DFT results

PET-OMAD-S (machine-learned potential) gives tetragonal Hf$_{2}$Rh [I4/mcm, No. 140] an average volume per atom of 18.8 Å³ per atom.
DFT (PBE) gives C15 HfZn$_{2}$ an average volume per atom of 16.5 Å³ per atom. When it is measured, the volume is 16.34 Å³/atom (diffraction).
EAM (force field) predicts that rhombohedral Ta$_{4}$W$_{3}$ [R3m, No. 160] (remark: doubtful: it relaxed to a cell whose proportions differ from the given one's by over 8%) has an average volume per atom of 17.6 Å³ per atom.
DFT-LDA gives Hg4ZnTe5 [I-4m2] an average volume per atom of 32.2 Å³ per atom.
DFT (PBE) predicts that monoclinic Br$_{4}$CuSb [P2/m, No. 10] (external pressure of 1 GPa) has an average volume per atom of 29.0 Å³ per atom.
PET-OMat-S (machine-learned potential) gives tetragonal LaNaO$_{12}$Sr$_{2}$Ti$_{4}$ [P$\bar{4}$2m, No. 111] (ε$_{biax}$ = +1.6% in the (001) plane) an average volume per atom of 12.3 Å³ per atom.
SevenNet-0 (machine-learned potential) predicts that trigonal Al$_{6}$CoPt$_{3}$ [P3m1, No. 156] has an average volume per atom of 15.7 Å³ per atom.
PET-OMat-S (machine-learned potential) gives Nb2TiVO8 [Pmmm] an average volume per atom of 11.6 Å³ per atom.
WC gives rhombohedral C$_{2}$SiZr [R3m, No. 160] (ε_[0001] = +2.25%, uniaxial) an average volume per atom of 13.3 Å³ per atom.
DFT (PBE) gives NaBiF4 [R-3m] an average volume per atom of 15.7 Å³ per atom.
DFT (PBEsol) predicts that Mn2Cu3 [C2/m] (+2% biaxial strain in the (001) plane) has an average volume per atom of 12.1 Å³ per atom.
PBE+D3(BJ) predicts that Mo3ReS8 [P-6m2] has an average volume per atom of 17.1 Å³ per atom.